{"formula": "Bi2S2Se", "sg": "P-3m1, No. 164", "xc": "PET-OMat-S+D3(BJ) (machine-learned potential)", "remark": "without LO-TO splitting", "highest zone-center phonon frequency [cm⁻¹]": 221}
{"formula": "zinc blende CdS", "sg": "F-43m, No. 216", "xc": "PBE+D3", "remark": "without LO-TO splitting", "highest zone-center phonon frequency [cm⁻¹]": 233, "observed": "CdS (F-43m): highest zone-centre phonon 246 cm⁻¹ (film, 4.1 nm, 100 K, in situ resonant Raman)"}
{"formula": "YSc2N3", "sg": "Immm, No. 71", "case": "+0.5% axial strain in the [100] direction", "xc": "PBEsol", "remark": "without LO-TO splitting", "highest zone-center phonon frequency [cm⁻¹]": 545}
{"formula": "tetrataenite (NiFe)", "case": "[110]–[001] shear strain: +3.6%", "xc": "CHGNet 0.3.0 (machine-learned potential)", "remark": "without LO-TO splitting", "highest zone-center phonon frequency [cm⁻¹]": 173}
{"formula": "ThP2", "sg": "P4/nmm", "xc": "MACE-MPA-0 (machine-learned potential)", "remark": "without LO-TO splitting", "highest zone-center phonon frequency [cm⁻¹]": 286}
{"formula": "V2O5", "sg": "Cmmm, No. 65", "xc": "MACE-MPA-0 (machine-learned potential)", "remark": "without LO-TO splitting", "highest zone-center phonon frequency [cm⁻¹]": 623, "observed": "V2O5 (layered V2O5 (PDF 41-1426), Pmmn): highest zone-centre phonon 996 cm⁻¹ (powder, operando Raman spectroscopy)"}
{"formula": "BiPSTe2", "sg": "R3m", "xc": "LDA", "remark": "without LO-TO splitting", "highest zone-center phonon frequency [cm⁻¹]": 286}
{"formula": "Cd4Zn4S3Te5", "sg": "P3m1, No. 156", "xc": "Stillinger-Weber (force field)", "remark": "without LO-TO splitting", "highest zone-center phonon frequency [cm⁻¹]": 438}
{"formula": "Ti3InN", "sg": "Pm-3m, No. 221", "case": "+1.5% axial strain in the [110] direction", "xc": "SevenNet-0+D3(BJ) (machine-learned potential)", "remark": "without LO-TO splitting", "highest zone-center phonon frequency [cm⁻¹]": 341}
{"formula": "AlB3As2P2", "sg": "Pmm2, No. 25", "xc": "GFN1-xTB (tight binding)", "remark": "without LO-TO splitting", "highest zone-center phonon frequency [cm⁻¹]": 935}
{"formula": "perovskite NaSbO3", "sg": "Pnma", "xc": "PBEsol", "remark": "doubtful; without LO-TO splitting", "highest zone-center phonon frequency [cm⁻¹]": 787}
{"formula": "K2PdCl4", "sg": "P4/mmm, No. 123", "case": "under biaxial strain of +1.5% in the (001) plane, other dimensions fixed", "xc": "PET-OMAD-S+D3(BJ) (machine-learned potential)", "remark": "without LO-TO splitting", "highest zone-center phonon frequency [cm⁻¹]": 333, "observed": "unstrained K2PdCl4 (P4/mmm): highest zone-centre phonon 332 cm⁻¹ (powder, far-infrared spectrum)"}
{"formula": "NiAl2", "sg": "P-3m1, No. 164", "xc": "PBEsol", "remark": "without LO-TO splitting", "highest zone-center phonon frequency [cm⁻¹]": 359}
{"formula": "InAlPAs", "sg": "Pmm2", "case": "at 0.5 GPa", "xc": "PBE", "remark": "without LO-TO splitting", "highest zone-center phonon frequency [cm⁻¹]": 388}
{"formula": "In3GaAs3Sb", "sg": "Amm2, No. 38", "xc": "LDA", "remark": "without LO-TO splitting", "highest zone-center phonon frequency [cm⁻¹]": 223}
{"formula": "C", "case": "freestanding sheet, in-plane uniaxial ε = +2%, ⊥ shortest lattice translation", "xc": "CHGNet 0.3.0 (machine-learned potential)", "remark": "without LO-TO splitting", "highest zone-center phonon frequency [cm⁻¹]": 1176}
{"formula": "ThCr2Si2-type LaCo2Si2", "xc": "PET-MAD-S 1.6 (machine-learned potential)", "remark": "without LO-TO splitting", "highest zone-center phonon frequency [cm⁻¹]": 380}
{"formula": "2H-GaAs", "case": "ε_biax = -3% in the (0001) plane", "xc": "MACE-MPA-0 (machine-learned potential)", "remark": "without LO-TO splitting", "highest zone-center phonon frequency [cm⁻¹]": 261, "observed": "GaAs (P63mc): highest zone-centre phonon 267 cm⁻¹ (nanostructure, Raman scattering at room temperature)"}
{"formula": "Ga2Al3P2As3", "sg": "R3m", "xc": "GFN1-xTB (tight binding)", "remark": "without LO-TO splitting", "highest zone-center phonon frequency [cm⁻¹]": 415}
{"formula": "B2 CoAl", "sg": "Pm-3m, No. 221", "case": "under an applied pressure of 20 GPa", "xc": "r2SCAN", "remark": "without LO-TO splitting", "highest zone-center phonon frequency [cm⁻¹]": 402}
{"formula": "Sn3SeTe2", "sg": "P-3m1, No. 164", "case": "ε_biax = -1.2% in the (0001) plane", "xc": "PBE", "remark": "without LO-TO splitting", "highest zone-center phonon frequency [cm⁻¹]": 140}
{"formula": "bromellite (BeO)", "case": "ε_biax = +3.6% in the (0001) plane", "xc": "PBE", "remark": "without LO-TO splitting", "highest zone-center phonon frequency [cm⁻¹]": 822, "observed": "unstrained BeO (bromellite, P63mc): highest zone-centre phonon 1097 cm⁻¹ (Raman)"}
{"formula": "InBN2", "sg": "P-4m2, No. 115", "case": "+1.5% axial strain in the [110] direction", "xc": "PBE", "remark": "without LO-TO splitting", "highest zone-center phonon frequency [cm⁻¹]": 859}
{"formula": "MoCoCuAl6", "sg": "I4mm, No. 107", "xc": "PET-OMat-S (machine-learned potential)", "remark": "without LO-TO splitting", "highest zone-center phonon frequency [cm⁻¹]": 339}
{"formula": "rock salt LaTe", "xc": "LDA", "remark": "without LO-TO splitting", "highest zone-center phonon frequency [cm⁻¹]": 159}
{"formula": "YInN2", "sg": "P4/nmm, No. 129", "xc": "PET-OMAD-S (machine-learned potential)", "remark": "without LO-TO splitting", "highest zone-center phonon frequency [cm⁻¹]": 590}
{"formula": "Ce2Pt2CdPb", "sg": "Cm, No. 8", "xc": "MACE-MPA-0 (machine-learned potential)", "remark": "without LO-TO splitting", "highest zone-center phonon frequency [cm⁻¹]": 128}
{"formula": "NbTaV2O8", "sg": "Pmmm, No. 47", "xc": "MACE-MPA-0 (machine-learned potential)", "remark": "without LO-TO splitting", "highest zone-center phonon frequency [cm⁻¹]": 729}
{"formula": "CsLiCrO4", "sg": "F-43m, No. 216", "case": "under biaxial strain of +3% in the (111) plane, other dimensions fixed", "xc": "PET-MAD-S 1.6 (machine-learned potential)", "remark": "without LO-TO splitting", "highest zone-center phonon frequency [cm⁻¹]": 904}
{"formula": "PbHfO2S", "sg": "P4/mmm, No. 123", "case": "under an applied pressure of 9 GPa", "xc": "PBEsol", "remark": "without LO-TO splitting", "highest zone-center phonon frequency [cm⁻¹]": 532}
{"formula": "rhombohedral perovskite LaAlO3", "case": "ε_biax = +2% in the (11-20) plane", "xc": "PBEsol", "remark": "without LO-TO splitting", "highest zone-center phonon frequency [cm⁻¹]": 724}
{"formula": "LiAlTe2", "sg": "R-3m, No. 166", "xc": "PBE+D3(BJ)", "remark": "without LO-TO splitting", "highest zone-center phonon frequency [cm⁻¹]": 349}